Calculated properties

Calculations on RhIrAl2 (space group P4/mmm) with SevenNet-0 (machine-learned potential) yield a volume of 13.7 Å³/atom. With optB88-vdW, we obtain for TaSnS4 (space group P-6m2) a volume of 21.3 Å³/atom. Calculations on Mg (space group Im-3m) with SevenNet-0 (machine-learned potential) yield a volume of 22.8 Å³/atom. Experiment gives Mg (P63/mmc) a volume of 23.79 Å³/atom (diffraction). Calculations on HfPd5 (space group F-43m) (at 2.5 GPa) with DFT-PBE yield a volume of 16.2 Å³/atom. Calculations on MnRu2CoGe2 (space group P3m1) with SevenNet-l3i5 (machine-learned potential) yield a volume of 13.2 Å³/atom. Calculations on Cd2ZnBr6 (space group P-3m1) with DFT (LDA) yield a volume of 25.8 Å³/atom. Calculations on K2PtBr4 (space group P4/mmm) (+0.8% biaxial strain in the (001) plane) with PET-OMat-S (machine-learned potential) yield a volume of 36.7 Å³/atom. With DFT-r2SCAN, we obtain for WMoS3O (space group Imm2) a volume of 16.7 Å³/atom.